Computed values

Formula; Symmetry; Case; Method; Computed E_g^dir [eV]; measured
GeS; P3m1; sheet, 2 layers; EV93; 2.008; bulk GeS (Pnma): smallest direct gap 1.59 eV (single crystal, 295 K, photoreflectance)
(0 1 0) InGa₃N₃As surface; No. 8; 8.7 Å film; HISS; 1.574; -